Computed values

We ran PW91 on cubic NaTaO₃ and found that its volume per atom is 12.6 A^3/atom. As measured, NaTaO3 (Pm-3m) has a volume of 12.15 Å³/atom (diffraction). When InB3N4 (Imm2) is calculated with PET-OMat-S+D3(BJ) (machine-learned potential) (remark: without LO-TO splitting), the maximum zone-center phonon frequency (no LO-TO splitting) is 1610 cm^-1. We ran PBE+D3(BJ) on ZnSe (Fm-3m) and found that its crystallographic density Dx is 6.471 g/cm³, its average distance from each atom to its closest neighbor is 2.646 Å, its a is 5.291 Å and its shortest interatomic distance involving Zn is 2.646 Å. As measured, ZnSe (F-43m) has a density of 5.27 g/cm³ (300 K). When In₂GaP₃ (#119) is calculated with SevenNet-0 (machine-learned potential), the wavenumber of the lowest-lying optical phonon at the Brillouin zone centre (negative if imaginary) is 65.96 cm^-1. We ran r²SCAN on ScV2SbO6 (R3) and found that its total magnetic moment per atom is 0.00 μ_B/atom. We ran vdW-DF-cx on Be5Zn (P6/mmm) and found that its volume per atom is 9.3 A^3/atom. We ran LDA on cubic double perovskite Ba₂FeMoO₆ (at 4 GPa) and found that its total magnetic moment per atom is 0.40 μ_B/atom. When Ba2FeMoO6 (Fm-3m) at ambient pressure is measured, the saturation moment per atom is 0.36 μB (powder, SQUID magnetometry). We ran SevenNet-0 (machine-learned potential) on Ir2Se3 (Pbcn) and found that its volume per atom is 18.6 A^3/atom. We ran GW (G0W0 from PBE) on CaMg2Bi2 (P-3m1) and found that its calculated bandgap is 1.15 eV. When ordered Hf₀.₂Zr₀.₈O₂ (#166) is calculated with MACE-MPA-0 (machine-learned potential), the wavenumber of the lowest-lying optical phonon at the Brillouin zone centre (negative if imaginary) is 71.25 cm^-1. When VTa₂NbO₈ (#65) (-3% biaxial strain in the (010) plane) is calculated with PBEsol (remark: doubtful), the energy difference ΔE with respect to the unstrained lattice is 38.46 meV atom⁻¹. When Ga2AlN3 (P3m1) is calculated with PBE, the harmonic average of the effective mass of holes over crystal directions is 0.446 m_0. We ran PET-OMAD-S (machine-learned potential) on Sc4YN5 (R-3m) (remark: without LO-TO splitting) and found that its maximum zone-center phonon frequency (no LO-TO splitting) is 644 cm^-1. When KBiO₂ (#99) is calculated with SevenNet-l3i5 (machine-learned potential) (remark: doubtful: it relaxed to a cell whose proportions differ from the given one's by over 8%; without LO-TO splitting), the maximum zone-center phonon frequency (no LO-TO splitting) is 330 cm^-1. When a two-dimensional structure of MoSeTe (+0.75% uniaxial strain in its plane, at right angles to a shortest lattice vector) is calculated with rSCAN (remark: doubtful), the electron affinity (EA) is 4.50 eV. We ran PBEsol on Hf₃Si₃N₈ (#174) and found that its harmonic average of the effective mass of holes over crystal directions is 3.746 m_0. We ran PBEsol on AgBiF4 (Cmmm) and found that its electron effective mass is 0.78 m_0. When Ni2SiO4 (Fd-3m) (spins ferromagnetic) is calculated with HSEsol, the total magnetic moment per atom is 0.57 μ_B/atom. We ran r²SCAN on Ni (#229) and found that its total magnetic moment per atom is 0.65 μ_B/atom. Experimentally, Ni (bcc, Im-3m) has a saturation moment per atom of 0.52 μB (film under 3.5 nm thick on GaAs(001)). When zincblende ZnTe (+1.2% biaxial strain in the (001) plane) is calculated with PBE (remark: doubtful), the mean electronic dielectric constant ε∞ is 9.212. Experimentally, unstrained ZnTe (cubic, F-43m) has an electronic permittivity of 7.3 (300 K). We ran PET-OMAD-S (machine-learned potential) on Ta5Nb3C8 (R3m) and found that its bulk modulus is 293 GPa. We ran PBEsol on Sr₂TiNbO₆ (#87) and found that its volume per atom is 12.4 A^3/atom. When a two-dimensional structure of Zr₂SnPtSe₈ (+0.8% uniaxial strain along a shortest lattice vector) is calculated with PET-OMat-S (machine-learned potential), the energy difference ΔE with respect to the unstrained lattice is 0.326 meV atom⁻¹ and the uniaxial stress (tension positive) is 0.327 N/m. When Ta₆NbC₇ (#166) (+2% biaxial strain in the (0001) plane) is calculated with PBE, the electronic DOS in a window of about ±0.4 eV centered on the Fermi energy is 0.320 states/eV per atom. We ran LDA on PbTiO2S (Amm2) and found that its calculated bandgap is 1.18 eV. We ran PBEsol on TaVS₅ (#10) (at 2 GPa) and found that its calculated bandgap is 0.00 eV. We ran PBEsol on ordered Cd₀.₅Hg₀.₅Se (#123) and found that its volume per atom is 22.6 A^3/atom. We ran r²SCAN on NaBiPb₂O₆ (#99) (on the lattice of NaBiZr2O6) and found that its average distance from each atom to its closest neighbor is 2.134 Å and its mean distance between the lead site and the 6 closest atoms is 2.120 Å. We ran PBEsol on ordered W₀.₅Mo₀.₅O₃ (#4) (+2% biaxial strain in the (001) plane, other dimensions held) (remark: doubtful) and found that its harmonic average of the effective mass of holes over crystal directions is 1.565 m_0. We ran vdW-DF on Mg₂HgS₂Se (#156) (remark: without LO-TO splitting) and found that its maximum zone-center phonon frequency (no LO-TO splitting) is 323 cm^-1. We ran PBEsol on Sn₂ZrTiO₆ (#123) and found that its electron effective mass is 0.24 m_0. When AgAlO2 (Pna21) is calculated with WC, the volume per atom is 12.6 A^3/atom. Experimentally, it has a volume of 12.73 Å³/atom (diffraction).